DFT results

| crystal | space group | case | theory | remark | result | lab value |
|---|---|---|---|---|---|---|
| 3R-NbS2 | R3m | -0.5% biaxial strain in the (0001) plane | HSE06+D3(BJ) | without LO-TO splitting | ω_max(Γ) 412 cm-1 | unstrained NbS2 (3-layer polytype, R3m): highest zone-centre phonon 450 cm⁻¹ (Raman spectroscopy) |
| lead mercury zinc sulfide Pb2HgZnS4 | P3m1, no. 156 | - | HSE06 | - | density 5.929 g/cm^3; mean NN distance 2.569 Å; cell parameter a 4.085 Å; lattice constant c 15.67 Å; average Pb-site bond length (4 nearest neighbors) 2.853 Å | - |
| Zr2SbS | R3m, no. 160 | - | OFR2 | - | DOS near EF (about ±0.2 eV) 0.585 states/eV per atom; avg. Fermi velocity vF 4.863 10⁵ m/s | - |
| strontium aluminum bismuth oxide Sr2AlBiO6 | I4/m, no. 87 | - | PBEsol | - | CBM effective mass 0.37 m0 | - |
| Si2GeS6 | Fdd2, no. 43 | - | rSCAN | doubtful: it includes the strain energy of another functional's geometry | heat of formation -0.65 eV per atom | - |
| Y3Sc2GaN6 | P4/mmm | - | HSE12 | - | wavenumber of the lowest-lying optical phonon at the Brillouin zone centre (negative if imaginary) -265.6 cm-1 | - |
| ZnCdS2 | Pmc21 | - | Stillinger-Weber (force field) | - | mixing energy relative to CdS and ZnS in the P63mc structure 13.35 meV atom⁻¹ | - |
| Cu2ZnSnSe2S2 | Fmm2, no. 42 | 1/1 superlattice | PET-OMAD-S (machine-learned potential) | - | heat of formation -0.42 eV per atom | - |
| ZrInSn2 intermetallic | P4/mmm, no. 123 | - | LAK | - | DOS near EF (about ±0.2 eV) 0.696 states/eV per atom; avg. Fermi velocity vF 5.975 10⁵ m/s | - |
| indium gallium antimonide InGaSb2 | P3m1, no. 156 | - | PBEsol | - | wavenumber of the lowest-lying optical phonon at the Brillouin zone centre (negative if imaginary) 31.52 cm-1; average κL at 300 K 9.341 W/m-K; lattice thermal conductivity κ⊥ (normal to c) at 300 K 9.840 W/m-K; c-axis lattice thermal conductivity at 300 K 8.343 W/m-K; mean phonon thermal conductivity κph at 300 K, excluding phonon-isotope scattering 9.422 W/m-K | Ga0.5In0.5Sb (alloy, F-43m): thermal conductivity 0.053 W/(cm K), or 5.3 W/(m K) (polycrystal, 300 K) |
| AlBN2 | Pmn2_1, no. 31 | - | HSE06+BSE | - | Eb^exc of the direct-exciton ground state 0.342 eV; n_BSE(589 nm) 2.199 | - |
| magnesium selenide MgSe | R3m, no. 160 | -0.8% uniaxial deformation along [1-100] | HSE06 | - | calculated energy gap 3.68 eV | unstrained MgSe (zinc blende, F-43m): band gap 4.05 eV (300 K) |
| aluminum gallium sulfide AlGaS5 | I-4, no. 82 | - | TM | - | CBM effective mass 0.74 m0 | - |
| HfSn2GeO8 | Cmm2 | - | LDA | - | directional harmonic mean hole mass ⟨1/mh*⟩⁻¹ 1.577 m0 | - |
| scandium gallium aluminum nitride ScGaAl2N4 | P2/m, no. 10 | - | PET-OMAD-S (machine-learned potential) | without LO-TO splitting | ω_max(Γ) 688 cm-1 | - |
| calcium copper aluminum germanide CaCuAl4Ge2 | R-3m, no. 166 | at the lattice parameters of CaAuAl4Ge2 | r²SCAN | - | mean NN distance 2.608 Å; average Cu-site bond length (8 nearest neighbors) 2.533 Å | - |
| CuYIn | P63/mmc | - | AM05 | - | DOS near EF (about ±0.2 eV) 0.662 states/eV per atom | - |
| HfNbNi intermetallic | Ima2, no. 46 | - | LDA | doubtful: it includes the strain energy of another functional's geometry | heat of formation -0.27 eV per atom | - |
| tetragonal Heusler Rh2FeSb | - | - | HSE06 | - | DOS near EF (about ±0.2 eV) 0.251 states/eV per atom; spin polarization near the Fermi level -4.68 %; largest local spin magnetic moment μ_spin 3.360 Bohr magnetons | - |
| RbMgH2F | P4/mmm, no. 123 | - | r2SCAN+D4+SOC | - | V/N 13.5 Å³/atom | - |
| cadmium mercury zinc sulfide CdHg2ZnS4 | R3m, no. 160 | - | HSE06 | - | calculated energy gap 1.24 eV | - |
| Al3P2As | P3m1, no. 156 | +2.25% isotropic strain within the (0001) plane | HSE06 | - | calculated lowest direct bandgap 2.944 eV | - |
| delafossite AgInO2 | - | -3% uniaxial deformation along [11-20] | rSCAN | - | calculated lowest direct bandgap 1.454 eV | unstrained AgInO2 (3-layer polytype, R-3m): smallest direct gap 3.0 eV (powder, diffuse reflectance) |
| CaLaAu4 intermetallic | Imm2, no. 44 | - | HSE06 | - | calculated energy gap 0.00 eV | - |